formula	space group	case	expt.	functional	result
MgMnGe (magnesium manganese germanide)	P4/nmm	-	ordered moment 2.9 μB (powder, for Mn, 2 K, neutron diffraction)	r2SCAN	largest atom-resolved magnetic moment 3.58 Bohr magnetons; saturation magnetization 0.00 T; Fermi-level spin polarization magnitude 0.00 %; energy of the lowest non-ferromagnetic order relative to the ferromagnetic state -151 meV per magnetic atom
La2O2Te	I4/mmm	-	-	r2SCAN+D4	G 37 GPa; Young's modulus E 96 GPa
Ag₂Cu₂O₃ (silver copper oxide)	I4₁/amd	-	-	r2SCAN	largest atom-resolved magnetic moment 0.58 Bohr magnetons; saturation magnetization 0.00 T; energy of the lowest non-ferromagnetic order relative to the ferromagnetic state -44 meV per magnetic atom
Cu₂HgGeTe₃S	Cm	neutral Cu monovacancy	-	r2SCAN+rVV10	total magnetic moment change ΔM upon vacancy formation 0.00 Bohr magnetons